First-principles data

Within HSE, cubic lithium tetracyanoborate (LiBC$_{4}$N$_{4}$) in P$\bar{4}$3m is found to have a volume of 17 Å³ per atom.

Within revTPSS, rhombohedral La$_{2}$Rh$_{3}$Ga in R$\bar{3}$m is found to have a volume of 19 Å³ per atom.

Within r²SCAN, trigonal K$_{3}$I$_{2}$Br in P$\bar{3}$m1 is found to have a volume of 42 Å³ per atom.

monoclinic Ba$_{3}$CaN$_{2}$F$_{2}$ in Cm was studied in r²SCAN, where its volume equals 21 Å³ per atom.

orthorhombic Ga$_{2}$Te$_{2}$Se in Imm2 was studied in r²SCAN+rVV10, where its volume equals 29 Å³ per atom.

Within HSEsol, Sr2Nb2O7 in Cmc21 is found to have a volume of 14 Å³ per atom. Experiment gives it a volume of 13.58 Å³/atom (diffraction).

Within r²SCAN, cubic FeRh$_{3}$Al$_{4}$ in Im$\bar{3}$m is found to have a volume of 13 Å³ per atom.

Within r²SCAN, Ca3AsBr3 in Pm-3m is found to have a volume of 30 Å³ per atom.

Within r²SCAN, TmMn4Si2 in Cmmm is found to have a volume of 15 Å³ per atom.

Within r²SCAN, Lu2Fe2Cl in P63/mmc is found to have a volume of 20 Å³ per atom.

Within r²SCAN, TiNb3N4 in Pm-3m is found to have a volume of 10 Å³ per atom.

Within r²SCAN+U+rVV10, K3CoBr5 in Pnma is found to have a volume of 32 Å³ per atom.

Within r²SCAN+rVV10, orthorhombic Hg$_{2}$CdSe$_{2}$S in Cmc2$_{1}$ is found to have a volume of 28 Å³ per atom.

cubic Th$_{8}$C$_{7}$ in Fm$\bar{3}$m was studied in r²SCAN, where its volume equals 20 Å³ per atom.

orthorhombic Ca$_{3}$Zn in Cmcm was studied in r²SCAN, where its volume equals 34 Å³ per atom.

olivine-type Mg$_{2}$SnSe$_{4}$ was studied in r²SCAN+rVV10, where its volume equals 25 Å³ per atom.